Calculated properties

formula	space group	case	functional	remark	ω_max(Γ) [1/cm]	expt.
SnPb₃STeSe₂	Pmm2, no. 25	+1% [100] uniaxial strain	PBEsol	without LO-TO splitting	177	-
WMo2S2Se4	Cm	-	r2SCAN+D3(BJ)	without LO-TO splitting	414	-
Ba-Pt-Au compound Ba₂PtAu	Amm2, no. 38	at 3 GPa	HSE06	without LO-TO splitting	115	-
B20 NiSi	-	+1.2% [111] uniaxial strain	PET-OMat-S (machine-learned potential)	without LO-TO splitting	368	NiSi (Pnma): highest zone-centre phonon 398 cm⁻¹ (film, Raman scattering at room temperature)
FrK3Br4	Cmmm	on the lattice of FrRb3Br4	r2SCAN	without LO-TO splitting	112	-
Cs₃RbS₂ (cesium rubidium sulfide)	P4̄m2, no. 115	-	PBEsol	without LO-TO splitting	176	-
CsZnBiBr₆ (cesium zinc bismuth bromide)	P312, no. 149	with the lattice vectors of CsCdBiBr₆	PBEsol	without LO-TO splitting	164	-
Mn₂RhB₂ (manganese rhodium boride)	Cmmm, no. 65	shear strain of +1.5% between the [010] and [001] directions	SevenNet-0 (machine-learned potential)	without LO-TO splitting	601	-